silver sesquioxide (Ag₂O₃) (Fdd2) ((100) biaxial strain, ε = +1%) was studied in GW (G0W0@HSE06), where its theoretical VBM–CBM gap equals 1.86 eV.
In experiments on C10H8I2N2Pt (C2/c), the volume is 13.24 Å³/atom (295 K, diffraction). C10H8I2N2Pt (C2/c) was studied in PET-MAD-S 1.6+D3(BJ) (machine-learned potential), where its average volume per atom equals 12.7 Å³ per atom.
Within PET-OMat-S (machine-learned potential), ZrNb3MoN5 (Imm2) is found to have an enthalpy of formation of -0.98 eV atom⁻¹.
Within r2SCAN, Sc₂SiSe (R3̄m) is found to have a density of states N(E) averaged over approximately E_F ± 0.2 eV of 0.186 states/eV per atom and a mean Fermi velocity ⟨v_F⟩ of 5.525 10⁵ m/s.
Within r2SCAN+rVV10, Nb₂W₃S₂Se₈ (P3m1) is found to have an enthalpy of formation of -0.63 eV atom⁻¹.
Within PET-OMat-S (machine-learned potential), intermetallic Cr₂Zn₂CoNi (Amm2) (remark: without LO-TO splitting) is found to have a maximum zone-center phonon frequency (no LO-TO splitting) of 312 cm⁻¹.
As measured, unstrained AgGaS2 (I-42d) has a band gap of 2.76 eV (298 K). tetragonal silver gallium disulfide (+3% uniaxial deformation along [100], cell otherwise fixed) was studied in WC, where its theoretical VBM–CBM gap equals 0.88 eV.
Within GFN1-xTB (tight binding), intermetallic ZrIr₇ (Fm3̄m) is found to have a bulk modulus of 174 GPa.